DFT results

Calculations on ordered In₀.₂₅Ga₀.₇₅N (P3m1) with PET-MAD-S 1.6 (machine-learned potential) yield a cell volume per atom of 12.4 A^3/atom.
With SevenNet-0 (machine-learned potential), we obtain for Fe₆PtNi (P4/mmm) (under uniaxial strain of -1.5% in the [100] direction) a cell volume per atom of 12.3 A^3/atom.
Calculations on Hf₃NbFe₈ (P3m1) (under uniaxial strain of +0.8% in the [0001] direction) with PBE yield a cell volume per atom of 13.9 A^3/atom.
With Stillinger-Weber (force field), we obtain for Cd₇S₆Se (R3m) a cell volume per atom of 25.2 A^3/atom.
Measurements on La3NbO7 (Cmcm) find a volume of 15.01 Å³/atom (diffraction). Calculations on La₃NbO₇ (Cmcm) with PBEsol yield a cell volume per atom of 14.7 A^3/atom.
With rev-vdW-DF2, we obtain for Cu₃Fe₃SSe₅ (P3m1) a cell volume per atom of 19.2 A^3/atom.
Calculations on PbZnSeTe (R3m) with LDA yield a cell volume per atom of 31.1 A^3/atom.
Calculations on Zn₂GaIn₃O₈ (R3̄m) with r²SCAN+D4 yield a cell volume per atom of 12.1 A^3/atom.
With MACE-MPA-0+D3(BJ) (machine-learned potential), we obtain for YSc2In2N5 (R-3m) (+2% uniaxial strain along [1-100]) a cell volume per atom of 12.5 A^3/atom.
As measured, Rb2Se (Fm-3m) at ambient pressure has a volume of 42.97 Å³/atom (diffraction). Calculations on cubic rubidium selenide (at p = 1 GPa) with SCAN yield a cell volume per atom of 40.8 A^3/atom.
Experiment gives La (Fm-3m) a volume of 37.13 Å³/atom (diffraction). With PBE, we obtain for fcc lanthanum (Fm3̄m) a cell volume per atom of 36.8 A^3/atom.
Experiment gives BN (F-43m) at ambient pressure a volume of 5.91 Å³/atom (diffraction). Calculations on boron nitride (P6̄m2) (at p = 8 GPa) with r²SCAN+rVV10 yield a cell volume per atom of 7.8 A^3/atom.
With revPBE, we obtain for PbGe (F4̄3m) a cell volume per atom of 34.1 A^3/atom.
Calculations on 4H-germanium carbide (P6₃mc) ((0001)-plane biaxial strain: +2%) with LDA yield a cell volume per atom of 11.8 A^3/atom.
As measured, Ru (P63/mmc) has a volume of 13.57 Å³/atom (diffraction). With r2SCAN, we obtain for ruthenium a cell volume per atom of 13.5 A^3/atom.
Calculations on Ge4SSe3 (P4/mmm) with r2SCAN yield a cell volume per atom of 21.5 A^3/atom.